Simulation summary

Ca2SnGeSe4 (P2/m) by HSE06 -> calculated widest DOS gap near the Fermi level EF 1.536 eV, calculated gap between the highest occupied and lowest unoccupied levels 1.536 eV
Cu3AsS4 (No. 31) by r²SCAN -> calculated widest DOS gap near the Fermi level EF 1.001 eV, calculated gap between the highest occupied and lowest unoccupied levels 0.155 eV [measured: band gap 1.24 eV]
La2GeMoO8 (No. 82), V_O⁰ (next to 1 Mo), periodic cell with 24 atoms by r²SCANh -> calculated widest DOS gap near the Fermi level EF 2.072 eV, calculated gap between the highest occupied and lowest unoccupied levels 1.390 eV
Ag3PSe4 (Pmn21), Ge substituting for Ag (site 2 of 2), 1 in 12 by SCAN+rVV10 -> calculated widest DOS gap near the Fermi level EF 0.579 eV, calculated gap between the highest occupied and lowest unoccupied levels 0.000 eV
Bi3GaO6 (No. 14) by DSH -> calculated widest DOS gap near the Fermi level EF 3.450 eV, calculated gap between the highest occupied and lowest unoccupied levels 3.450 eV
Sn3S4Se2 (No. 156) by HSE06+D3(BJ) -> calculated widest DOS gap near the Fermi level EF 1.649 eV, calculated gap between the highest occupied and lowest unoccupied levels 1.649 eV
AlSCl, isolated sheet by HSEsol -> calculated widest DOS gap near the Fermi level EF 4.681 eV, calculated gap between the highest occupied and lowest unoccupied levels 4.681 eV
CsLi2BaBr5 (No. 123), Gd_Ba, 1 out of 4 by r²SCANh -> calculated widest DOS gap near the Fermi level EF 4.021 eV, net spin magnetisation per cell 8 μ_B, largest local spin magnetic moment μ_spin 7.200 μ_B
V2OF4 (No. 2) by HSE06 -> calculated widest DOS gap near the Fermi level EF 2.744 eV, calculated gap between the highest occupied and lowest unoccupied levels 2.744 eV, largest local spin magnetic moment μ_spin 1.595 μ_B
Tl2InBiBr6 (No. 146), I_Br (site 2 of 2), 1 out of 18 by HISS -> calculated widest DOS gap near the Fermi level EF 2.216 eV, calculated gap between the highest occupied and lowest unoccupied levels 2.216 eV
Cd2HgSe3 (No. 146), Zn_Cd (site 2 of 2), 1 out of 8 by DD-PBE0+SOC -> calculated widest DOS gap near the Fermi level EF 0.623 eV, calculated gap between the highest occupied and lowest unoccupied levels 0.623 eV
Mg2InCr3S8 (No. 166), vanadium replacing Cr, 1 out of 6 by PBE0-1/3 (remark: not the ground state) -> calculated widest DOS gap near the Fermi level EF 3.419 eV, calculated gap between the highest occupied and lowest unoccupied levels 3.419 eV, net spin magnetisation per cell 17 μ_B, largest local spin magnetic moment μ_spin 3.015 μ_B
MoSn2O6 (No. 136), S_O (site 1 of 2), 1 out of 24 by N12 (remark: doubtful: the moment doesn't fit the electron count, so bands are partly filled on this k-mesh) -> calculated widest DOS gap near the Fermi level EF 0.366 eV, calculated gap between the highest occupied and lowest unoccupied levels 0.000 eV
Mg3Zn4S7 (No. 8), V_Zn⁰ (site 2 of 4), periodic cell with 42 atoms by DSH -> calculated widest DOS gap near the Fermi level EF 3.137 eV, net spin magnetisation per cell 2 μ_B, largest local spin magnetic moment μ_spin 0.406 μ_B
InGa7AsP7 (No. 6), distant dopant pair by GW (G0W0@r²SCAN) -> calculated widest DOS gap near the Fermi level EF 2.115 eV, calculated gap between the highest occupied and lowest unoccupied levels 2.115 eV
HfZr2TiS8 (No. 8) by HSE06+D3(BJ) -> calculated widest DOS gap near the Fermi level EF 1.276 eV, calculated gap between the highest occupied and lowest unoccupied levels 1.276 eV